Simulation summary

Q: What does rVV10 give for otavite (CdCO3) [R-3c] (+3% biaxial strain in the (0001) plane)?
A: The volume is 12.0 Å³ per atom.
Experiment gives unstrained CdCO3 (R-3c) a volume of 11.39 Å³/atom (diffraction).

Q: What does SevenNet-0+D3(BJ) (machine-learned potential) give for ordered Mg<sub>0.25</sub>Hg<sub>0.75</sub>Se [Pm]?
A: The volume is 28.7 Å³ per atom.